Q: What does PET-MAD-S 1.6+D3(BJ) (machine-learned potential) give for C₂SiZr in P6₃mc?
A: The G_Hill is 71.17 GPa, the Young's modulus (Voigt–Reuss–Hill average) is 186.1 GPa, the elastic modulus C11 is 268.4 GPa, the elastic modulus C12 is 88.57 GPa, the elastic modulus C13 is 115.8 GPa and the elastic modulus C33 is 274.4 GPa.

Q: What does SevenNet-l3i5 (machine-learned potential) give for C₂NTa₃V₃ in P3?
A: The G_Hill is 83.16 GPa, the Young's modulus (Voigt–Reuss–Hill average) is 225.1 GPa, the elastic modulus C11 is 369.9 GPa, the elastic modulus C12 is 214.9 GPa, the elastic modulus C13 is 199.1 GPa and the elastic modulus C33 is 342.6 GPa.

Task: estimate the SevenNet-l3i5 (machine-learned potential) result for L12 scandium trialuminide in Pm-3m.
Answer: G_Hill 35.26 GPa, Young's modulus (Voigt–Reuss–Hill average) 92.76 GPa, elastic modulus C11 142.2 GPa, elastic modulus C12 54.41 GPa, elastic modulus C44 30.44 GPa and polycrystalline Poisson's ratio ν (Hill average) 0.315
When ScAl3 (Pm-3m) is measured, the shear modulus is 68 GPa (L1_2, 298 K), the Young's modulus is 166 GPa (295 K) and the Poisson's ratio is 0.201.

Q: What does DFT (PBE) give for O₂PbSr in R-3m (P = 4 GPa)?
A: The G_Hill is 49.60 GPa, the Young's modulus (Voigt–Reuss–Hill average) is 128.4 GPa, the elastic modulus C11 is 166.1 GPa, the elastic modulus C12 is 65.99 GPa and the elastic modulus C13 is 77.14 GPa.